InGa2P3 [#36] (-1.2% biaxial strain parallel to (100)) was studied in HSE06, where its calculated band gap equals 1.97 eV.

Pd3In [#221] (-1.5% biaxial strain parallel to (111)) was studied in MACE-MPA-0 (machine-learned potential), where its volume equals 16.5 Å³/atom.

Ga2AlBAs4 [#160] was studied in GFN1-xTB (tight binding), where its volume equals 20.7 Å³/atom.

La2Ge2S [#166] was studied in PET-OMAD-S (machine-learned potential), where its lowest optical phonon at the zone centre (negative if imaginary) equals 86.02 cm⁻¹.

LaInS2 [#51] was studied in r2SCAN (remark: without LO-TO splitting), where its highest zone-center phonon equals 217 cm-1.

Experimentally, unstrained AlSb (F-43m) has a volume of 28.86 Å³/atom (diffraction). AlSb [#216] (uniaxial strain ε = -2% along [111]) was studied in r2SCAN, where its volume equals 29.2 Å³/atom.

As measured, unstrained Fe3Sn (P63/mmc) has an ordered moment of 2.2 μB (for Fe, saturation magnetisation). Within SCAN+rVV10, D019 Fe3Sn [#194] ((0001) plane strained biaxially by +2.4%, remaining dimensions unchanged) is found to have a density of states within about 0.2 eV of the Fermi level of 0.603 states/eV per atom, a spin polarisation near the Fermi level of -35.87 %, a largest spin moment on one atom of 2.741 μB, an energy relative to the unstrained cell of 17.11 meV/atom and a mean in-plane stress, positive in tension of 6.354 GPa.

Within HSE06, GaBP2 [#115] (uniaxial strain ε = -0.5% along [001]) is found to have a calculated smallest direct gap of 1.487 eV.

LaYPd2Ga2 [#164] was studied in PBEsol, where its volume equals 20.5 Å³/atom.

CoNi5 [P4/mmm] (+1.6% uniaxial strain along [110]) was studied in r2SCAN, where its magnetic moment equals 0.93 μB/atom.

Within PBEsol, SnPbSi6 [#111] is found to have a bulk modulus of 72 GPa.

Within MACE-MPA-0 (machine-learned potential), Ru3Cu2Al5 [P2/m] is found to have a lowest optical phonon at the zone centre (negative if imaginary) of 105.7 cm⁻¹.

Within PBEsol, InGaAlAs3 [#8] is found to have a bulk modulus of 65 GPa.

Na2RhO2F [P-3m1] was studied in SOGGA11, where its lowest optical phonon at the zone centre (negative if imaginary) equals 104.9 cm⁻¹, its mean electronic relative permittivity equals 4.564, its long-wavelength refractive index (mean over directions) equals 2.136 and its birefringence (extraordinary less ordinary index) equals -0.834.

AuYTe2 [#160] was studied in rVV10, where its lowest optical phonon at the zone centre (negative if imaginary) equals 13.19 cm⁻¹.

Au4CuGaAs [#123] was studied in PBEsol (remark: without LO-TO splitting), where its highest zone-center phonon equals 176 cm-1.

MgHg5Se4Te2 [#156] was studied in PET-MAD-S 1.6 (machine-learned potential), where its lowest optical phonon at the zone centre (negative if imaginary) equals 13.44 cm⁻¹.

Within PBEsol, ScSb2S4Br [C2/m] (remark: doubtful: it relaxed to a cell whose proportions differ from the given one's by over 8%) is found to have a bulk modulus of 27 GPa.

KMgAsCl6 [P312] was studied in r2SCAN, where its formation energy equals -1.57 eV/atom.

Within LDA, orthorhombic NiGe (-2% biaxial strain parallel to (001)) is found to have a density of states within about 0.2 eV of the Fermi level of 0.360 states/eV per atom.

HfSn2Se6 [#12] (lattice parameters set to TiSn2Se6 values) was studied in rVV10, where its lowest optical phonon at the zone centre (negative if imaginary) equals 26.54 cm⁻¹.

Within PET-OMAD-S (machine-learned potential), Mg2Zn2Se3Te [#6] is found to have a lowest optical phonon at the zone centre (negative if imaginary) of 43.51 cm⁻¹.

CrMo4 [#166] was studied in HSE06 (remark: without LO-TO splitting), where its highest zone-center phonon equals 279 cm-1.

NaBaAgSnS4 [#82] was studied in PBEsol, where its elastic Debye temperature equals 212.4 K.

Within PBEsol, Ca2MnO3 [#71] is found to have a lowest optical phonon at the zone centre (negative if imaginary) of 178.7 cm⁻¹.

Within HISS, CaInGeH [#156] is found to have a volume of 20.4 Å³/atom.

Within PBEsol, VW2CN2 [C2] (at 10 GPa) is found to have a volume of 9.4 Å³/atom.

GaAlSTe2 [#9] was studied in r2SCAN, where its hole mass (harmonic mean over directions) equals 0.511 m_e and its highest zone-centre vibration of the computed cell equals 463.7 cm⁻¹.

K2Ag2ThS4 [#12] (uniaxial strain ∥ [100]: +1.6%, transverse dimensions constant) was studied in B3PW91, where its calculated smallest direct gap equals 2.841 eV.

Within PET-OMat-S (machine-learned potential), In2AlAsSb2 [P3m1] (+2% biaxial strain in the (0001) plane) (remark: without LO-TO splitting) is found to have a highest zone-center phonon of 326 cm-1.

Ag2Cu [#139] was studied in r2SCAN+D3(BJ), where its density of states within about 0.2 eV of the Fermi level equals 0.271 states/eV per atom and its mean Fermi velocity equals 11.06 10⁵ m/s.

Within HSE06, Ta2Ge [#139] is found to have a volume of 17.0 Å³/atom.